First-principles data

With DFT-r2SCAN, we obtain for CrMn3S6 (R-3) a magnetization M of 1.50 μ_B/atom.
With DFT-r2SCAN, we obtain for Sn2InY (I4/mmm) a reflectance at a wavelength of 450 nm of 72 %, a reflectance at a wavelength of 550 nm of 74 %, a reflectance at a wavelength of 633 nm of 73 % and a reflectance at a wavelength of 650 nm of 71 %.
With r2SCAN+rVV10, we obtain for Ga2PdI4Br2Cl2 (C2/m) a volume of 33.6 Å³ per atom.
Calculations on RhCoZr4 (I422) with DFT-r2SCAN yield a magnetization M of 0.00 μ_B/atom.
With DFT-r2SCAN, we obtain for HgRa3Ge2O8 (P-3m1) a formation energy per atom of -2.19 eV atom⁻¹.
With r2SCAN+U, we obtain for Cr2F7 (Imma) a formation energy per atom of -2.78 eV atom⁻¹.
With r2SCAN+rVV10, we obtain for C4H10N4Na2O7 (P-1) a shear modulus G of 8.6 GPa, an E-modulus of 22.9 GPa, a Poisson's ratio σ of 0.33, a ρ_calc of 1.80 g/cm^3, a bulk modulus of elasticity of 22.4 GPa and an AU of 3.0.
Calculations on Ga2MnTeS3 (P1) with DFT-r2SCAN yield an abs(m_spin) on Mn (SOC) of 4.20 Bohr magnetons.
With r2SCAN+rVV10, we obtain for YCeBr5 (P21/m) a valence-band hole effective mass at an angle of 7° to a of 3.8 m0, a hole effective mass along the b axis of 4.2 m0 and an effective hole mass along a direction tilted 7° from the normal to the a–b plane of 15 m0.
With DFT-r2SCAN, we obtain for CuAu3Zn6 (P21/m) a formation energy per atom of -0.17 eV atom⁻¹.
With DFT-r2SCAN, we obtain for AgNi3Y2Si4 (P-4m2) an optical dielectric constant (real part, 633 nm) of -0.55 and an imaginary part of the dielectric function at 633 nm of 13.
Calculations on Sn2ZnMgAs4 (I-4) with r2SCAN+rVV10 yield a ⟨V_Bader⟩(Mg) of 7.1 Å^3, a ⟨V_Bader⟩(Zn) of 16.3 Å^3, a ⟨V_Bader⟩(Sn) of 24.8 Å^3 and a ⟨V_Bader⟩(As) of 34.0 Å^3.
With r2SCAN+U, we obtain for K2Fe3(P2O7)2·2H2O (P21/c) a volume of 11.9 Å³ per atom. Experiment gives it a volume of 11.87 Å³/atom (173 K, diffraction).
Calculations on PdRhSr6 (Amm2) with r2SCAN+rVV10 yield an ε2^inter(0.5 eV) of 54, an ε2^inter(0.75 eV) of 37, an ε2^inter(1 eV) of 28, an ε2^inter(1.25 eV) of 19, an ε2^inter(1.5 eV) of 16 and an ε2^inter(2 eV) of 9.6.
Calculations on MnCuNa2F8 (Cmmm) with r2SCAN+U yield an energy above the convex hull of 35 meV atom⁻¹ and a ρ_calc of 3.46 g/cm^3.
Calculations on Ga3LiRb2F12 (R-3m) with DFT-r2SCAN yield a mean Bader effective charge QB of Rb of 0.94 e, a mean Bader effective charge QB of Li of 0.92 e, a mean Bader effective charge QB of Ga of 2.20 e and a mean Bader effective charge QB of F of -0.79 e.